Within TPSS, Sr2SnO4 (distrontium stannate) (No. 138) (ε_[001] = -1%, uniaxial) is found to have a computed bandgap energy of 3.18 eV. In the lab, unstrained Sr2SnO4 (Cmce) shows an optical gap of 4.6 eV (roughly, at an unstated temperature, by optical absorption). Within GLLB-SC, ordered Ta0.5Nb0.5I3Br (No. 5) (ε_[010] = -0.75%, uniaxial) is found to have a computed bandgap energy of 0.55 eV. HfWTi3C5 (No. 160) was studied in MS0, where its computed bandgap energy equals 0.00 eV. Within evGW0@PBEsol, ordered CaHf0.5Ti0.5O3 (No. 87) is found to have a computed bandgap energy of 5.37 eV.